Simulation summary

1. WMoSSe3 (space group P3m1), Te substitutional on Se (Te_Se) (site 1 of 3), 1/12 substitution: PET-OMat-S (machine-learned potential) (remark: doubtful: it includes the strain energy of another functional's geometry) ΔE_sub 0.66 eV
2. LaScNb2O8 (space group I-4), neutral Cu at an interstitial site (Cu_i), 24-atom simulation cell, with respect to the elemental phases: DFT-PBE formation energy E_f 4.30 eV
3. Sn3STe2 (space group P-3m1), I substituting for Te, 1 in 8: DFT-r2SCAN calculated energy separation between the highest filled and lowest empty states 0.000 eV
4. alpha-cristobalite-like carbon dioxide, (100) facet, film thickness 9.9 Å: DFT-PBE IP 7.70 eV
5. SnGeSi2O8 (space group Pm): DFT-PBEsol bulk elastic modulus 246 GPa
6. BaGa5 (space group P6/mmm): DFT-PBEsol E_form -0.31 eV per atom
7. Ba2ZrTiO6 (space group P4mm), F substitutional on O (F_O) (next to 1 Ti), 1/24 substitution: DFT-PBE (remark: doubtful) net spin magnetic moment per cell 0.000 μ_B, maximum site-projected spin moment 0.000 μ_B
8. WMoS2Se2 (space group Cm), 2D slab, 1L: r2SCAN+D3(BJ) directionally averaged hole effective mass (harmonic mean) 0.493 m₀
9. TaNiAl2 (space group I-4m2), (100) surface, 3.8 Å film: DFT-PBE (remark: doubtful: it includes the strain energy of another functional's geometry) surface energy σ 1.69 J/m²
10. SrSnS3 (space group Pnma), (010) facet, film thickness 3.9 Å: DFT-PBEsol IP 6.52 eV
11. Al2AsSb (space group R3m), (11-20) surface, 4.2 Å film: HSE06@PBE calculated minimum direct band gap 2.459 eV
12. tungstia (space group R-3c): DFT-PBE volume per atom 14.0 A^3/atom; vs lab value: WO3 (P21/c): volume = 13.22 Å³/atom (diffraction)
13. TiSn2Se6 (space group P-3m1), In substitutional on Sn (In_Sn), 1/8 substitution: PBE+D3(BJ) ΔE_sub 0.35 eV
14. CSi3 (space group P3m1), (11-20) surface, 8.4 Å film: DFT-r2SCAN surface energy σ 0.70 J/m²
15. InGa2ScN4 (space group P3m1): DFT-HSE06 calculated band gap E_g 2.26 eV
16. Al2CS (space group R-3m), (11-20) facet, film thickness 6.4 Å: PET-MAD-S 1.6 (machine-learned potential) surface energy σ 1.61 J/m²
17. aluminium nitride (space group Fm-3m), (001) facet, film thickness 8.1 Å: DFT-r2SCAN electron affinity χ 1.18 eV; vs lab value: AlN (P63mc): electron affinity = 1.9 eV
18. Cd3Zn2S4Se (space group Cm), neutral S-site vacancy (V_S) (site 3 of 4), 30-atom simulation cell, with respect to the elemental phases: DFT-PBE formation energy E_f 3.12 eV
19. fluorite calcium difluoride, neutral F-site vacancy (V_F), 24-site supercell: DFT-PBEsol net spin magnetic moment per cell 1 μ_B, maximum site-projected spin moment 0.030 μ_B
20. MoSTe, sheet: DFT-HSE06 calculated max. energy gap near E_F 1.713 eV, calculated energy separation between the highest filled and lowest empty states 1.713 eV
21. Ti2Sn2S7Se (space group P3m1): PBE+D3(BJ) unit-cell parameter a 3.538 angstrom, cell length c 23.19 angstrom
22. Mn8Ru4SiGe3 (space group P-43m): SevenNet-l3i5 (machine-learned potential) bulk elastic modulus 215 GPa
23. antifluorite sodium monoxide, Mg substitutional on Na (Mg_Na), 1/32 substitution: SevenNet-l3i5+D3(BJ) (machine-learned potential) ΔE_sub -1.44 eV
24. WGeSi (space group I4mm): DFT-PBE unit-cell parameter a 3.287 angstrom, cell length c 8.080 angstrom, density ρ 10.82 g/cc, mean nearest-neighbour distance 2.646 angstrom, mean nearest-neighbour (NN) distance of germanium for a coordination number of 10 2.695 angstrom
25. CoNiGeSi (space group P21/m), (010) facet, film thickness 8.1 Å: DFT-PBEsol density of states within about 0.2 eV of the Fermi energy 0.574 states/eV per atom
26. In (space group Im-3m), (111) surface, 7.7 Å film: DFT-r2SCAN calculated band gap E_g 0.00 eV; vs lab value: bulk In (I4/mmm): band gap = 0 eV (a metal, no gap)
27. diarsenic triselenide, 2D slab: DFT-PBEsol electron affinity χ 4.61 eV
28. Sr2ZrTiO6 (space group I4/m), (100) facet, film thickness 11.1 Å: r2SCAN+D3(BJ)-ATM surface energy σ 1.35 J/m²
29. lanthanum yttriate (space group P3m1), (11-20) facet, film thickness 3.8 Å: rev-vdW-DF2 IP 4.51 eV
30. Pb2TeS (space group R-3m), (11-20) surface, 4.4 Å film: optB88-vdW calculated minimum direct band gap 1.654 eV
31. MgCdZnO3 (space group P-3m1), neutral Mg vacancy, 48-atom cell: DFT-PBE mean radial displacement of the defect's first coordination shell (positive outward) 0.147 angstrom, maximum host-atom displacement 0.172 angstrom
32. MgGeO3 (space group C2/m): rigid-ion Morse (force field) bulk elastic modulus 124 GPa; vs lab value: MgGeO3 (ilmenite, R-3): bulk modulus = 195 GPa (powder, isothermal, diamond anvil cell XRD)